Calculated properties

Compound, experiment, Method, Remark, Volume [Å³/atom]
tetragonal zinc fluoride, "volume 11.56 Å³/atom (293 K, diffraction)", PBEsol, doubtful, 11.7